h-BN [P6_3/mmc], [11-20] axis strained uniaxially by -2% / PBE0@PBE (remark: doubtful: the step to a band edge, which was taken from another method's bands, may not hold here) / theoretical smallest direct gap 5.611 eV [experimental value: BN (hexagonal (h-BN), P63/mmc): smallest direct gap = 6.45 eV (film, doped, 300 K, photocurrent excitation spectroscopy)]
calcite-type VBO3 / DFT-PBEsol / density of states within about 0.2 eV of the Fermi level 0.410 states/eV per atom / spin polarisation near the Fermi level 100 % / largest spin moment on one atom 1.552 μB
ZnSn2O5 [Cmcm] / DFT-PBEsol / electron effective mass 0.21 m_e
GaCuAsCl, 2D slab, using the CuScAsCl cell parameters / DFT-PBE (remark: doubtful) / work function 4.38 eV
MoFeP2 [P-3m1] / MACE-MPA-0 (machine-learned potential) (remark: without LO-TO splitting) / highest zone-center phonon 358 cm-1
Mg3Li2As2Se [P4/mmm] / DFT-PBEsol / density of states within about 0.2 eV of the Fermi level 0.200 states/eV per atom
anti-NiAs-type NbN, [0001] axis strained uniaxially by +3% / DFT-r2SCAN / volume 11.1 Å³/atom [experimental value: unstrained NbN (P63/mmc): volume = 10.55 Å³/atom (diffraction)]
AlBN2 [Cm], +1.6% biaxial strain in the (100) plane, other dimensions held / DFT (LDA) / energy relative to the unstrained cell 10.37 meV/atom / mean in-plane stress, positive in tension 11.40 GPa
Ti3NbNi2Al6 [P2/m] / DFT (LDA) / density of states within about 0.4 eV of the Fermi level 0.602 states/eV per atom
hexagonal diamond Si [P63/mmc], +2.4% uniaxial strain along [0001] / GW (G₀W₀@LDA) (remark: doubtful: the step to a band edge, which was taken from another method's bands, may not hold here) / theoretical band gap 1.09 eV [experimental value: unstrained Si (4-layer polytype, P63/mmc): band gap = 1.2 eV (optical transmission)]
AuCoMg [Amm2], P = 5 GPa / DFT-r2SCAN / density of states at the Fermi level 0.480 states/eV per atom / spin polarisation near the Fermi level -37.11 % / largest spin moment on one atom 1.871 μB
Nb2Mo [P-3m1] / DFT-PBE / density of states within about 0.2 eV of the Fermi level 0.847 states/eV per atom
Sb2STe2 [R3m], -0.5% biaxial strain in the (0001) plane / PBE+D3(BJ) / energy relative to the unstrained cell 0.372 meV/atom / mean in-plane stress, positive in tension -0.411 GPa
RbLaCuO3 [Imm2], at 2 GPa / DFT-PBEsol / lattice constant a 3.625 Å / lattice constant b 4.024 Å / lattice constant c 12.27 Å / density 6.232 g/cm³ / mean distance to the nearest neighbour 2.096 Å
WZrSe2Te2 [P3m1] / PBE+D3(BJ) / formation energy -0.56 eV/atom
NiFeLa2O6 [P2_1/c] / PBE+U / magnetic moment 0.60 μB/atom
GaIn3TeSe3 [P3m1], (0001) in-plane biaxial strain of -1.2% / DFT (LDA) / theoretical band gap 0.28 eV
InSb [Cmcm] / DFT-PBE / density of states within about 0.4 eV of the Fermi level 0.415 states/eV per atom
HfSi5N8 [Pm] / DFT-PBE / theoretical smallest direct gap 2.994 eV
MnS [P6_3/mmc], [11-20] axis strained uniaxially by -2.4% / WC (remark: doubtful) / density of states within about 0.2 eV of the Fermi level 0.106 states/eV per atom
La2S2Te [I4/mmm], P = 4 GPa / DFT-PBEsol / lattice constant a 4.421 Å / lattice constant c 13.63 Å / density 5.854 g/cm³ / mean distance to the nearest neighbour 2.894 Å / shortest distance from S to its first shell of neighbours 2.712 Å / longest distance from S to its first shell of neighbours 2.712 Å
Ni3CoGe2Si2 [P4mm], [001] axis strained uniaxially by +1.6% / SCAN / density of states within about 0.2 eV of the Fermi level 0.192 states/eV per atom
ZnCd3 [Pm-3m] / AM05 (remark: doubtful) / mean Fermi velocity 15.16 10⁵ m/s
Cd6S3Se2Te [Cm], [001] axis strained uniaxially by -0.5% / PET-OMat-S (machine-learned potential) / energy relative to the unstrained cell 0.090 meV/atom / uniaxial stress, positive in tension -0.198 GPa
GaIn3Se3S [P3m1] / r2SCAN+D3(BJ) / lowest optical phonon at the zone centre (negative if imaginary) 17.66 cm⁻¹
AgMgN [P63/mmc] / DFT-PBEsol (remark: doubtful) / density of states within about 0.2 eV of the Fermi level 0.157 states/eV per atom
Mn [Im-3m] / LDA (VWN) / magnetic moment 0.41 μB/atom
Cr2PBr2I [Pmm2], +3% shear strain between [100] and [001] / rev-vdW-DF2 / density of states within about 0.2 eV of the Fermi level 0.318 states/eV per atom / spin polarisation near the Fermi level 99.93 % / largest spin moment on one atom 3.211 μB / energy relative to the unstrained cell 0.596 meV/atom / shear stress 0.259 GPa
WNb2Ta2C5 [R-3m], (0001) in-plane biaxial strain of +1% / DFT-PBEsol / energy relative to the unstrained cell 3.661 meV/atom / mean in-plane stress, positive in tension 5.890 GPa
AlCo [R-3m] / WC / volume 12.0 Å³/atom
Mo3WSeTe7 [P3m1], (0001) in-plane biaxial strain of +0.75% / r2SCAN+rVV10 / theoretical smallest direct gap 0.752 eV
AlLuSc2O6 [P-6m2], P = 3 GPa / r2SCAN0 / theoretical smallest direct gap 6.390 eV